DFT results

With GW (G0W0@LDA), we obtain for HfO2 in P42/nmc a theoretical smallest valence-to-conduction band gap at the same k-point of 6.685 eV. When HfO2 (monoclinic, P21/c) is measured, the smallest direct gap is 5.61 eV (powder, 300 K, diffuse reflectance).